First-principles data

[r2SCAN+rVV10] NaSrAs3O9 (space group P-1): bulk modulus = 50 GPa
[r2SCAN+rVV10] Nd₂Ti₃O₈Cl₂ (space group Pbcn): bulk modulus = 99 GPa
[r²SCAN] Ag2HgSiSe2S2 (space group C2): bulk modulus = 49 GPa
[r2SCAN+rVV10] InAsTe (space group Pnma): bulk modulus = 23 GPa
[r2SCAN+U] Th2S3-type Ti₂O₃: bulk modulus = 209 GPa [measured: bulk modulus 258.3 GPa (powder, synchrotron X-ray diffraction under pressure)]
[r²SCAN] Fe2CoAl (space group F-43m): bulk modulus = 166 GPa
[r²SCAN] barringerite (Fe₂P): bulk modulus = 226 GPa [measured: bulk modulus 165 GPa (powder)]
[r2SCAN+rVV10] SbTeBr (space group Pnma): bulk modulus = 21 GPa
[r2SCAN+rVV10] CdAl₄As₄S (space group R3m): bulk modulus = 74 GPa
[r²SCAN] LiGaH₄ (space group Cmcm): bulk modulus = 14 GPa
[r²SCAN] Ba₂ZnO₃ (space group Pnma): bulk modulus = 84 GPa
[r²SCAN] YZrFe₄ (space group F-43m): bulk modulus = 118 GPa